First-principles data

InCrGaF6 [C2, no. 5], neutral F interstitial, 27-site supercell, all Δμ = 0 relative to the elemental phases
functional: HSE06
formation energy: -3.0 eV

Rb2CaZn2S4 [C2/m]
functional: HSE06
electron band mass: 0.29 m₀

Hf6PdIn2 [P-62m], Sn substituting for In, 1 in 6
functional: PBEsol
ΔE_sub: -0.8 eV

cubic yttria [Ia-3, no. 206], In replacing Y (site 1 of 2), 1/16 substitution
functional: r2SCAN
ΔE_sub: 5.4 eV

Pb5SSe2Te2 [C2/m, no. 12], neutral Te vacancy defect, supercell of 30 atoms
functional: GW (G0W0 from r²SCAN)
computed energy gap between occupied and unoccupied states: 0.437 eV

V3Ga2N [P4132, no. 213], C replacing N, 25% C doping
functional: HISS
near-Fermi-level density of states (DOS, window half-width ≈ 0.4 eV): 0.338 states/eV per atom

Sc3Ru2Co [Cmmm, no. 65]
functional: SevenNet-0 (machine-learned potential)
bulk modulus B: 144 GPa

Fe5Co4Ni [P4/m, no. 83], (110) surface plane, thickness t = 8.8 Å
functional: HSE06
remark: doubtful: it includes the strain energy of another functional's geometry
γ_surf: 2.7 J m⁻²

PdGeSe3 [C2/m, no. 12], Sb replacing Se (site 1 of 3), 1/18 substitution
functional: HSE06
computed widest gap in the density of states around EF: 0.978 eV
computed energy gap between occupied and unoccupied states: 0.978 eV
net magnetic moment of the simulation cell (spin only): 1 μB
largest local spin magnetic moment μ_spin: 0.351 μB

CsCl-type ruthenium monosilicide, Pb replacing Si, 1/16 substitution
functional: HSE06
ΔE_sub: 4.2 eV

perovskite lanthanum scandate
functional: B3LYP
computed widest gap in the density of states around EF: 6.141 eV
computed energy gap between occupied and unoccupied states: 6.141 eV
lab value: band gap 6.0 eV (onset of optical conductivity)

Ba2LaAu [P4mm], Ga substituting for Au, 1 in 8
functional: HSE06
near-Fermi-level density of states (DOS, window half-width ≈ 0.4 eV): 1.032 states/eV per atom

ordered Zr0.5Ti1.5Si [Fmm2, no. 42]
functional: PET-OMat-S (machine-learned potential)
atomic volume: 17 Å³ per atom

niobium diselenide [P63/mmc, no. 194], N replacing Se (site 1 of 2), 12.5% N doping
functional: LDA
near-Fermi-level density of states (DOS, window half-width ≈ 0.4 eV): 0.501 states/eV per atom

Sr3Ta2O7 [I4/mmm, no. 139]
functional: r2SCAN
lattice parameter a: 4.012 Å
c-axis lattice parameter: 20.78 Å

tungsten diarsenide [C2/m, no. 12], neutral Au interstitial, supercell of 36 atoms
functional: r2SCAN
maximum change in position of a host atom: 0.516 Å

InAl5PAs5 [P1, no. 1], neutral In interstitial, 36-site supercell, all Δμ = 0 relative to the elemental phases
functional: r²SCAN+D3(BJ)
remark: doubtful: it includes the strain energy of another functional's geometry
formation energy: 4.6 eV

ZrCuSn [P31m, no. 157], neutral Sn on the Zr site, supercell of 27 atoms
functional: r2SCAN
near-Fermi-level density of states (DOS, window half-width ≈ 0.4 eV): 0.421 states/eV per atom

Co4Ni [C2/m], (100) surface, 10.6 Å film
functional: PBEsol
vacuum work function: 4.6 eV

RuIr7 [Fm-3m, no. 225], Mn replacing Ir (next to 12 Ir), 1/28 substitution
functional: r²SCAN+rVV10
remark: doubtful
net magnetic moment of the simulation cell (spin only): 2.792 μB

La4Pd2Ag5 [P2/m]
functional: r2SCAN
atomic volume: 25 Å³ per atom

CoPd2Ni9 [P4/mmm], neutral Ni vacancy (site 2 of 4), 48-atom cell
functional: BEEF-vdW
near-Fermi-level density of states (DOS, window half-width ≈ 0.4 eV): 1.389 states/eV per atom
spin polarisation in the vicinity of the Fermi level: -68.68 %
largest local spin magnetic moment μ_spin: 1.823 μB

SrSbS2I [P21/m, no. 11]
functional: HSE06
computed direct band gap: 2.876 eV
hole eff. mass (directional harmonic avg.): 0.713 m₀

Hf3Zr5N8 [R-3m], Cl substituting for N (next to 3 Hf and 3 Zr), 1 in 16
functional: r²SCAN+SOC
near-Fermi-level density of states (DOS, window half-width ≈ 0.4 eV): 0.298 states/eV per atom

Cu4Te2S [P21/m, no. 11], neutral Cu vacancy defect (site 2 of 3), supercell of 28 atoms
functional: r2SCAN
average outward relaxation of the first-neighbor shell around the defect: -0.180 Å
maximum change in position of a host atom: 0.424 Å

1T-platinum diselenide [P-3m1, no. 164], Ag replacing Pt, 1/9 substitution
functional: r²SCAN+rVV10
remark: doubtful: it includes the strain energy of another functional's geometry
ΔE_sub: 1.6 eV

La4Ga2Al [R-3m, no. 166], (10-11) surface plane, thickness t = 4.4 Å
functional: r²SCAN+D3(BJ)
computed Eg: 0.0 eV

BaRhCu2 [R-3m, no. 166], (11-20) surface plane, thickness t = 6.4 Å
functional: HSE06
near-Fermi-level density of states (DOS, window half-width ≈ 0.2 eV): 0.467 states/eV per atom

La3Pt2NiIn3 [P-62m, no. 189], (10-10) surface plane, thickness t = 6.6 Å
functional: r2SCAN
γ_surf: 1.2 J m⁻²

BaMg3 [Fm-3m], (110) surface, 11.0 Å film
functional: LDA
computed Eg: 0.0 eV

L12 TaRh3 [Pm-3m], (111) surface, 11.1 Å film
functional: HSE06
near-Fermi-level density of states (DOS, window half-width ≈ 0.2 eV): 0.631 states/eV per atom

Sr2Cu3Se2O2 [I4/mmm], neutral Se interstitial, 36-atom cell, from the pure elements
functional: r²SCAN+SOC
remark: doubtful: it includes the strain energy of another functional's geometry
formation energy: 2.2 eV